tetragonal Na2HF in P4/mmm, (110) surface plane, 9.4 Å film by PBEsol → E_vac − E_CBM 0.69 eV
tetragonal Ni3Fe in I4/mmm, (100) surface plane, 5.2 Å film by PW91 → magnetization M 1.26 μB/atom
orthorhombic Co3NiCu in Imm2 by EAM (force field) → polycrystalline shear modulus in the Voigt-Reuss-Hill approximation 66.72 GPa, Young's modulus (Voigt–Reuss–Hill average) 176.6 GPa
CoNi2Si6 in Immm, (100) surface, 3.8 Å film by PBEsol (remark: doubtful) → electronic density of states near the Fermi level (within about 0.2 eV) 0.326 states/eV per atom
cubic PaSO in F-43m, (110) surface plane, 10.5 Å film by PBEsol (remark: doubtful: the cells may differ in a second way, such as a distortion that only some of them made, so their differences needn't come from the stated change) → work function 3.53 eV
WMoSe4 in Pmma, sheet, 4 layers by LDA → ionization potential (IP) 5.15 eV
HfGeO4 in C2/m by MACE-MPA-0 (machine-learned potential) → θD from the mean sound velocity 295.3 K
ScCuS2 in P3m1 by PBE → calculated electronic band gap 0.82 eV; vs expt.: band gap = 2.05 eV (powder, diffuse reflection spectroscopy)